{"compound": "RuFeP", "space_group": "Pnma", "method": "r2SCAN", "volume per atom [Å3/atom]": 13.0}
{"compound": "TiNaKF6", "space_group": "P21/c", "method": "r2SCAN", "volume per atom [Å3/atom]": 15.0}
{"compound": "Ca2CuGe2As", "space_group": "P3m1", "method": "r2SCAN", "volume per atom [Å3/atom]": 21.6}
{"compound": "tetragonal pentavanadium trisilicide", "method": "r2SCAN", "volume per atom [Å3/atom]": 12.8, "lab value": "volume 13.21 Å³/atom (diffraction)"}
{"compound": "iron diselenide (FeSe2)", "space_group": "Pa-3", "method": "r2SCAN+rVV10", "volume per atom [Å3/atom]": 15.8, "lab value": "FeSe2 (Pnnm): volume 16.61 Å³/atom (diffraction)"}
{"compound": "ZrK3SeBrF4", "space_group": "I4mm", "method": "SCAN", "volume per atom [Å3/atom]": 24.4}
{"compound": "CaSiAs2S6", "space_group": "P21", "method": "r2SCAN", "volume per atom [Å3/atom]": 25.2}
{"compound": "AuInGa2O6", "space_group": "I4/mcm", "method": "r2SCAN", "volume per atom [Å3/atom]": 11.0}